At the PET-OMAD-S (machine-learned potential) level, rhombohedral lead magnesium selenide (Pb$_3$MgSe$_4$) [R$\bar{3}$m] (-0.75% uniaxial deformation along [1$\bar{1}$00]) shows a V/N of 26.3 Å^3/atom.
According to PBEsol, rhombohedral zinc vanadium oxide (ZnV$_2$O$_4$) [R3m] (AFM, alternating (11$\bar{2}$0) planes) (remark: doubtful: a label or description may not fit the structure that was computed) has a volumetric mass density of 5.462 g/cc and a mean nearest-neighbour distance of 1.921 Å. Experiment gives ZnV2O4 (spinel, Fd-3m) a density of 5.17 g/cm³ (X-ray density).
According to optB88-vdW, Hg3SnSeTe3 [R3m] has a DOS near E$_F$ (about ±0.2 eV) of 0.424 states/eV per atom.
At the PBEsol level, orthorhombic Ag$_2$SnGeTe$_4$ [Fmm2] shows a lowest optical phonon frequency at Γ (imaginary shown as negative) of 26.23 cm^-1.
At the HSE06+D3(BJ) level, C2N2Se3 [Pnma] (at 3 GPa) shows a calculated bandgap energy of 2.70 eV.
According to r2SCAN+D3(BJ), Hf3PtS4Te4 [P2/m] (+1% biaxial strain in the (100) plane) has a V/N of 26.8 Å^3/atom.
According to HSEsol, rhombohedral Pt-Co-Ni compound PtCo$_3$Ni [R3m] (remark: doubtful: the cell isn't fully relaxed) has a magnetization M of 1.41 Bohr magnetons per atom.
At the PBEsol level, tetragonal Hf-Nb-Fe compound Hf$_3$NbFe$_4$ [P4/mmm] shows a V/N of 14.5 Å^3/atom.
At the r2SCAN+SOC level, monoclinic vanadium tantalum silicide (V$_2$Ta$_3$Si$_4$) [P2$_1$/c] shows a heat of formation of -0.57 eV atom⁻¹.
According to PBEsol, brookite titanium dioxide (-1.5% isotropic strain within the (001) plane) has a calculated bandgap energy of 2.30 eV. Experimentally, unstrained TiO2 (brookite, Pbca) has a band gap of 3.3 eV (approximate value).
At the HSE06 level, monoclinic potassium nickel palladium sulfide (K$_4$NiPdS$_4$) [C2/m] (-1.2% isotropic strain within the (001) plane) shows a maximum first-shell Pd–neighbour separation r$_{max}$ of 2.367 Å and an out-of-plane strain normal to (001) of 0.853 %.
At the PET-OMat-S (machine-learned potential) level, orthorhombic Sc-Cu-Pd compound Sc$_4$Cu$_3$Pd [Cmmm] shows an incompressibility of 89 GPa.
According to PET-MAD-S 1.6 (machine-learned potential), tetragonal lithium zinc aluminum selenide (LiZn$_2$AlSe$_4$) [I$\bar{4}$] (lattice parameters set to LiCd$_2$AlSe$_4$ values) has a Hill shear modulus of 23.75 GPa, a VRH-averaged elastic modulus E of 56.44 GPa, an elastic stiffness c11 of 52.73 GPa, an elastic stiffness c12 of 18.89 GPa, an elastic stiffness c13 of 18.83 GPa and an elastic stiffness c33 of 53.25 GPa.
According to r2SCAN, tetragonal silver bismuth telluride [I$\bar{4}$2d] has a V/N of 38.4 Å^3/atom. In the lab, AgBiTe2 (P-3m1) shows a volume of 29.89 Å³/atom (diffraction).
According to MS2, La2AlInO6 [R-3] has an electron band mass of 0.72 m0.
According to PBEsol+DMFT, tetragonal chromium nitride [I4/mmm] (-1% isotropic strain within the (110) plane) has a largest local d moment surviving at long times in the paramagnet of 2.735 Bohr magnetons and a highest instantaneous on-site magnetic moment of the d electrons of 2.967 Bohr magnetons.
According to AM05, cubic Cs2 I6 K1 V1 [Fm-3m] has a spin polarisation in the vicinity of the Fermi level of 100 % and a maximum local spin moment of 2.173 Bohr magnetons.
At the r2SCAN level, tetragonal Fe-Tl compound Fe$_5$Tl [P4/mmm] shows a magnetization M of 2.22 Bohr magnetons per atom.
At the PBEsol level, tetragonal Ta-Mo compound Ta$_5$Mo$_3$ [P4/mmm] (remark: doubtful: it relaxed to a cell whose proportions differ from the given one's by over 8%) shows a DOS near E$_F$ (about ±0.4 eV) of 0.887 states/eV per atom, a Hill shear modulus of 63.89 GPa, a VRH-averaged elastic modulus E of 175.6 GPa, an elastic stiffness c11 of 370.0 GPa, an elastic stiffness c12 of 161.4 GPa and an elastic stiffness c13 of 168.2 GPa.
According to optB88-vdW, trigonal AlBNSb [P3m1] (remark: doubtful: it includes the strain energy of another functional's geometry) has a heat of formation of 0.06 eV atom⁻¹.
According to DD-PBE0, monoclinic tetrafluoroethylene [P2$_1$/c] (at 6 GPa) has a calculated lowest direct band-gap energy E$_{dir}$ of 9.669 eV.
At the OFR2 level, tetragonal Mo-Ru-Ni compound MoRu$_2$Ni [P4/mmm] (under uniaxial strain of +1.6% in the [100] direction, other dimensions fixed) shows a DOS near E$_F$ (about ±0.2 eV) of 0.688 states/eV per atom and an avg. Fermi velocity v$_F$ of 4.451 10⁵ m/s.
At the PET-MAD-S 1.6+D3(BJ) (machine-learned potential) level, orthorhombic GeCl$_2$F$_2$ [Fdd2] shows a V/N of 24.2 Å^3/atom.
According to sX-LDA, rock salt zinc oxide (+1.5% uniaxial deformation along [001]) has a calculated lowest direct band-gap energy E$_{dir}$ of 3.706 eV. In the lab, unstrained ZnO (P63mc) shows a band gap of 3.4 eV (0 K).
At the r2SCAN level, monoclinic potassium tantalum niobium oxide (K$_2$TaNbO$_6$) [Cm] (under uniaxial strain of +2% in the [001] direction, other dimensions fixed) shows an electron band mass of 0.68 m0.
According to optPBE-vdW, tetragonal Ba-Ag-Cd-Al compound Ba$_2$AgCd$_4$Al$_3$ [P$\bar{4}$m2] has a heat of formation of -0.25 eV atom⁻¹.
At the r2SCAN level, Ba2Al2P2O [I4/mmm] shows a V/N of 24.1 Å^3/atom.
According to DSH, PdSiSe3 [C2/m] has a calculated lowest direct band-gap energy E$_{dir}$ of 2.421 eV.
At the PBEsol level, Mo3Re5 [P4/mmm] (on the lattice of Mo3Cr5) shows a mean nearest-neighbour distance of 2.545 Å and an avg. 1NN shell distance (Re site) of 2.700 Å.
According to optB88-vdW, tetragonal Ta-Ti-Mo-Pd compound TaTiMoPd [P4mm] has a calculated bandgap energy of 0.00 eV.
At the HISS level, L10 VRh (-1% uniaxial deformation along [100]) shows a calculated bandgap energy of 0.00 eV.
At the PET-OMat-S (machine-learned potential) level, Ti2Pd2GaSb [Pmm2] shows a V/N of 18.9 Å^3/atom.